{"compound": "anhydrite (CaSO4)", "space_group": "Cmcm", "system": "(100) surface, 10.5 Å film", "method": "DFT (LDA)", "computed minimum direct band gap [eV]": 5.682}
{"compound": "ScSiGeNbTe8", "space_group": "Cm", "method": "PET-OMAD-S (machine-learned potential)", "polycrystalline shear modulus in the Voigt-Reuss-Hill approximation [GPa]": 18.77, "VRH Young's modulus [GPa]": 46.78, "maximum phonon frequency at Γ (simulation cell) [cm⁻¹]": 323.9, "energy of mixing ΔE_mix (reference states: ScGe2NbTe8 and ScSi2NbTe8, both in space group Cm) [meV/atom]": 7.957, "ν_VRH": 0.246, "polycrystalline longitudinal sound velocity [km/s]": 2.951}
{"compound": "NiAl", "space_group": "R-3m", "system": "Co_Ni defect, 1 in 16", "method": "DFT-PBE", "substitutional energy [eV]": 0.40}
{"compound": "ScBi2FeO6", "space_group": "R3", "method": "PBE+U", "largest atomic spin magnetic moment [Bohr magnetons]": 4.131}
{"compound": "Sn3ZnO4", "space_group": "Pmm2", "method": "PBE+D3(BJ)", "unit-cell parameter a [Å]": 3.810, "unit cell dimension b [Å]": 7.775, "unit-cell parameter c [Å]": 4.703, "volumetric mass density [g/cm³]": 5.788, "nearest-neighbor distance averaged over all atoms [Å]": 2.121, "mean interlayer distance [Å]": 4.702}
{"compound": "ordered Sc0.25In0.75N", "space_group": "Pm-3m", "method": "DFT-PBE", "energy of mixing ΔE_mix (reference states: InN and ScN, both in space group Fm-3m) [meV/atom]": 60.56}
{"compound": "ordered W0.25Mo0.75Te2", "space_group": "P-6m2", "system": "V_Te^0 defect (site 4 of 4), 36-atom cell", "method": "HSE06@PBE", "cell spin magnetic moment [Bohr magnetons]": 2, "largest atomic spin magnetic moment [Bohr magnetons]": 0.605}
{"compound": "InGaAsN", "space_group": "Pmc2_1", "method": "PET-MAD-S 1.6 (machine-learned potential)", "volume [A^3/atom]": 18.7}
{"compound": "CoCu", "space_group": "P2/m", "method": "PET-OMat-S (machine-learned potential)", "compression modulus [GPa]": 169}
{"compound": "NbNiSi", "space_group": "F-43m", "method": "DFT-PBE", "formation enthalpy [eV atom⁻¹]": -0.38}
{"compound": "In4Sb3As", "space_group": "P-43m", "system": "neutral As-on-In antisite, 32-atom cell", "method": "DFT-r2SCAN", "remark": "doubtful", "cell spin magnetic moment [Bohr magnetons]": 0.000}
{"compound": "Bi2Sb2SeTe5", "space_group": "Pm", "method": "PET-OMat-S+D3(BJ) (machine-learned potential)", "polycrystalline shear modulus in the Voigt-Reuss-Hill approximation [GPa]": 16.84, "VRH Young's modulus [GPa]": 43.15, "ν_VRH": 0.281}
{"compound": "hcp Ag", "space_group": "P63/mmc", "method": "PET-OMat-S (machine-learned potential)", "volume [A^3/atom]": 17.9, "experiment": "volume = 17.81 Å³/atom (diffraction)"}
{"compound": "fcc Co (110) surface", "system": "4.9 Å film", "method": "SevenNet-0 (machine-learned potential)", "surface energy [J m-2]": 2.45, "experiment": "Co (Fm-3m): mean surface energy = 2.282 J/m² (high temperature, near melting point)"}
{"compound": "wurtzite CuCl", "space_group": "P63mc", "system": "(10-10) surface, 13.2 Å film", "method": "DFT-PBE", "remark": "doubtful: the cells may differ in a second way, such as a distortion that only some of them made, so their differences needn't come from the stated change", "surface energy [J m-2]": -0.12}
{"compound": "ordered TaAs0.5P0.5 (11-20) surface", "space_group": "P-6m2", "system": "10.1 Å film", "method": "SevenNet-l3i5 (machine-learned potential)", "surface energy [J m-2]": 1.86}